BaCu2BiSb (#129); r2SCAN+rVV10; bulk modulus: 63 GPa
HgSnSe (#67); r2SCAN+rVV10; bulk modulus: 33 GPa
Nb2NiP (#11), (11-2) facet, no spin; DFT-r2SCAN; surface energy: 2.12 J/m²
Sc3TiO6 (#148), (10-10) facet; r2SCAN+rVV10 (remark: may be polar); surface energy: 1.69 J/m²
ordered Ag2CdSiSe0.25S3.75 (#8); r2SCANh; magnetic moment: 0.00 μB per atom
HfPd5Si (#123), (001) facet; DFT-r2SCAN; surface energy: 1.78 J/m²
Ge5Se6 (#12); DFT-HSE06; computed band gap: 0.00 eV
LaW4O12 (#229); DFT-PBEsol; magnetic moment: 0.00 μB per atom
LaSb2 (Cmce); r2SCAN+rVV10; formation energy: -1.04 eV per atom; vs lab value: formation enthalpy = -276 kJ/mol (300 K, direct-reaction isoperibol calorimetry)
Ag2CuSbSe4 (#121); r2SCAN+rVV10; elongation of the equilibrium shape: 1.04; flatness of the equilibrium shape: 1; share of the equilibrium shape on its main form of face: 36 %; mean surface energy of the equilibrium shape: 0.39 J/m²; formation energy of a 5 nm particle: -0.056 eV per atom; sphericity of the equilibrium shape: 0.955
NaPd6As4 (P-6m2), (20-21) surface; DFT-r2SCAN; surface energy: 0.68 J/m²
FeIr8 (I4/mmm); DFT-r2SCAN; root-mean-square Fermi velocity: 4.12 10⁵ m/s; plasma frequency along a: 5.32 eV; plasma frequency along b: 5.32 eV; plasma frequency along c: 5.40 eV
Y3BiS6 (#11); DFT-r2SCAN; hole self-trapping energy: 0.029 eV; depth of the self-trapped hole's level: 0.63 eV
ZrV2N (#129), (001) facet; RPBE; adsorption energy of N by RPBE: 1.36 eV
Mn3Pd5 (#65), (010) facet; DFT-r2SCAN; surface energy: 1.68 J/m²
Ag2HgGeTe4 (#82), start: HSE06; G0W0@HSE06; least direct gap by G0W0 from HSE06: 0.69 eV; excess of the least direct gap over the band gap by G0W0 from HSE06: 0.00 eV